{"compound": "PdReN2", "space_group": "P63/mmc", "system": "(10-12) slab", "method": "r2SCAN", "specific surface energy [J m⁻²]": 2.4}
{"compound": "Ba4Ga8Ge15", "space_group": "I-42m", "system": "(100) slab", "method": "r2SCAN", "specific surface energy [J m⁻²]": 0.9}
{"compound": "LiZn5Ti12O30", "space_group": "Cm", "system": "(001) slab", "method": "r2SCAN", "ΔE_F* (r2SCAN) [eV]": 1.31}
{"compound": "Cu6Te3S", "space_group": "R3c", "method": "r²SCANh", "formation energy [eV per atom]": -0.1}
{"compound": "AlB2-type MgB2", "space_group": "P6/mmm", "method": "PBEsol", "net magnetic moment μ [Bohr magnetons per atom]": 0.0}
{"compound": "Dy11Y5O24", "space_group": "P1", "method": "G0W0@r²SCAN", "remark": "4f levels left out", "theoretical QP gap at the G0W0 level [eV]": 6.11}
{"compound": "CuAu-ordered GaAlAs2", "space_group": "P-4m2", "method": "G0W0 with spin-orbit coupling", "theoretical E_gap [eV]": 2.0}
{"compound": "1T-PdSe2", "space_group": "P-3m1", "method": "r²SCAN+rVV10", "shear modulus [GPa]": 29, "Young's modulus E [GPa]": 75}
{"compound": "lizardite-1T (Mg3Si2O5(OH)4)", "method": "a hybrid's calculation of manganese's light (HSE06 ΔSCF on r²SCAN+U's structure, scaled to measurement)", "E_em(Mn²⁺) [eV]": 1.52}
{"compound": "HgAs2O6", "space_group": "P-31m", "method": "r²SCAN+D4", "shear modulus [GPa]": 47, "Young's modulus E [GPa]": 127}
{"compound": "K2Hf(PO4)2", "space_group": "P-3", "system": "(0001) surface", "method": "r²SCAN+rVV10", "semi-local DFT ionization potential (IP) [eV]": 5.89, "semi-local DFT electron affinity (EA) [eV]": 0.27}
{"compound": "KTlSe2", "space_group": "I4/mcm", "method": "HSE06", "theoretical smallest direct gap [eV]": 2.02, "calculated density [g/cc]": 5.54, "formation energy ΔE_cp relative to the most competing phases [meV per atom]": -30}
{"compound": "SrBe3O4", "space_group": "P-62c", "method": "r2SCAN", "formation energy [eV per atom]": -3.0}
{"compound": "Ta2Nb3O11Cl2", "space_group": "Amm2", "method": "r²SCAN+D4", "formation energy [eV per atom]": -2.8}
{"compound": "ZrSn(BO3)2", "space_group": "R-3", "system": "(0001) slab", "method": "r²SCAN+rVV10", "ionisation energy [eV]": 5.6}
{"compound": "LiGa4Al12As16", "space_group": "I-43m", "method": "r2SCAN", "calculated density [g/cc]": 4.06, "formation energy ΔE_cp relative to the most competing phases [meV per atom]": 47, "cohesive energy of the solid [eV per atom]": 3.63, "total DOS at the Fermi energy [per eV per atom]": 0.14}
{"compound": "Bi2O3", "space_group": "Pbcn", "method": "r2SCAN", "net magnetic moment μ [Bohr magnetons per atom]": 0.0}
{"compound": "Sn3GeW4O16", "space_group": "R3", "method": "HSE06", "formation energy [eV per atom]": -1.8}
{"compound": "LaNiSn2", "space_group": "Cmcm", "system": "(131) slab, non-spin-polarized", "method": "r2SCAN", "specific surface energy [J m⁻²]": 0.9}
{"compound": "MgSi4C4O", "space_group": "R3m", "method": "r²SCAN+rVV10", "atomic volume [A^3/atom]": 10}
{"compound": "Li2Hf3Te7", "space_group": "R3", "system": "(0001) slab", "method": "r2SCAN", "remark": "may be polar", "specific surface energy [J m⁻²]": 0.2}
{"compound": "Y4PoTe5", "space_group": "Cm", "method": "r²SCAN+rVV10", "shear modulus [GPa]": 24, "Young's modulus E [GPa]": 58}
{"compound": "NaGdTi16Ge14O48", "space_group": "R3", "method": "r²SCAN+U+rVV10", "formation energy [eV per atom]": -2.5}
{"compound": "AgCuWS4", "space_group": "I222", "method": "r2SCAN", "net magnetic moment μ [Bohr magnetons per atom]": 0.0}